With PET-OMat-S (machine-learned potential), we obtain for rhombohedral ordered In0.2Ga0.6Al0.2Sb [No. 160] ((0001)-plane biaxial strain: +2%) a volume of 32 Å³ per atom.
With vdW-DF2, we obtain for CdPbSe2 [P4/mmm] a volume of 30 Å³ per atom.
Calculations on B2 RuAl [Pm-3m] with PET-OMAD-S (machine-learned potential) yield a volume of 13 Å³ per atom. As measured, it has a volume of 13.39 Å³/atom (diffraction).
With PBEsol+D3(BJ), we obtain for orthorhombic Al5BiAs2Se3 [No. 25] a volume of 25 Å³ per atom.
Calculations on tetragonal La2ScAg [No. 99] with PBEsol yield a volume of 27 Å³ per atom.
Calculations on SrIn2O4 [Pnma] (-1.6% biaxial strain in the (001) plane) with PET-MAD-S 1.6+D3(BJ) (machine-learned potential) yield a volume of 13 Å³ per atom. When unstrained SrIn2O4 (Pnma) is measured, the volume is 13.10 Å³/atom (diffraction).
Calculations on rhombohedral Ti2V3Fe [No. 166] with MACE-MPA-0 (machine-learned potential) (remark: doubtful: it relaxed to a cell whose proportions differ from the given one's by over 8%) yield a volume of 14 Å³ per atom.
Calculations on cubic PdAl [No. 198] with PBEsol yield a volume of 14 Å³ per atom.
With r2SCAN, we obtain for Sc4InC2S [P-6m2] a volume of 17 Å³ per atom.
With r2SCAN, we obtain for HgCd2SSe2 [P3m1] a volume of 28 Å³ per atom.
Calculations on Mg2Zn2SSe3 [P3m1] with SCAN yield a volume of 23 Å³ per atom.
Calculations on cubic MgCuP [No. 216] with PBEsol yield a volume of 16 Å³ per atom.
With HSE06, we obtain for CaO2 [Cmcm] a volume of 14 Å³ per atom.
Calculations on TaAsO5 [P4/nmm] (-2.4% uniaxial strain along [110]) with r²SCAN+rVV10 yield a volume of 13 Å³ per atom.
With GFN1-xTB (tight binding), we obtain for Al7P2As3Sb2 [R3m] a volume of 22 Å³ per atom.
With PBEsol, we obtain for hexagonal YAlGa [No. 187] (remark: doubtful: it relaxed to a cell whose proportions differ from the given one's by over 8%) a volume of 20 Å³ per atom.
Calculations on Mg2Si [Fm-3m] (-1.2% uniaxial strain along [001]) with PBEsol yield a volume of 21 Å³ per atom. Experiment gives unstrained Mg2Si (Fm-3m) a volume of 21.22 Å³/atom (diffraction).
Calculations on GaAl3N3P [Amm2] (-0.5% uniaxial strain along [010]) with PET-OMat-S+D3(BJ) (machine-learned potential) yield a volume of 13 Å³ per atom.
With PBEsol, we obtain for BaGeF6 [R-3m] a volume of 14 Å³ per atom. As measured, it has a volume of 13.63 Å³/atom (diffraction).
With vdW-DF-cx, we obtain for hexagonal Ta2V3C2N3 [No. 187] a volume of 10 Å³ per atom.
With PBEsol, we obtain for trigonal Ba2PbS3 [No. 164] a volume of 30 Å³ per atom.
Calculations on trigonal Nb2VC3 [No. 164] with revTPSS yield a volume of 11 Å³ per atom.
With MACE-MPA-0 (machine-learned potential), we obtain for cubic ordered NbRhSb0.25As0.75 [No. 215] a volume of 19 Å³ per atom.
With r2SCAN, we obtain for monoclinic ordered Cs2Si0.5Ge0.5S3 [No. 8] (at 8 GPa) a volume of 26 Å³ per atom.